formula; symmetry; system; experiment; method; mean atomic volume [Å3/atom]
Mg2Pt3Sn2; R3m, No. 160; -; -; DFT (r2SCAN); 18.4
CuMg2GaS4; I-42m, No. 121; -; -; DFT (r2SCAN); 20.6
ilmenite-type CuVO3; R-3, No. 148; -; -; r2SCAN+U; 10.1
MnGe2Se4; R-3m, No. 166; -; -; r2SCAN+rVV10; 21.8
PZT 75/25; I4mm, No. 107; -; -; r2SCANh; 14.1
Gd2SCl4; C2/c, No. 15; -; -; r2SCAN+rVV10; 23.4
Sr3Ga2O6; I4/mmm; -; -; r2SCAN+rVV10; 13.5
Rb3AsS3; P2_13, No. 198; -; -; r2SCANh; 33.5
hcp elemental iron; -; spin polarisation off; Fe (Im-3m): volume = 11.76 Å³/atom (298 K, diffraction); DFT (r2SCAN); 9.9
CrNiSi; Pnma, No. 62; -; -; DFT (r2SCAN); 12.3
coesite (silicon dioxide); -; -; volume = 11.38 Å³/atom (diffraction); DFT (r2SCAN); 11.5
Y3NTe3; P2_1/c, No. 14; -; -; r2SCAN+rVV10; 28.1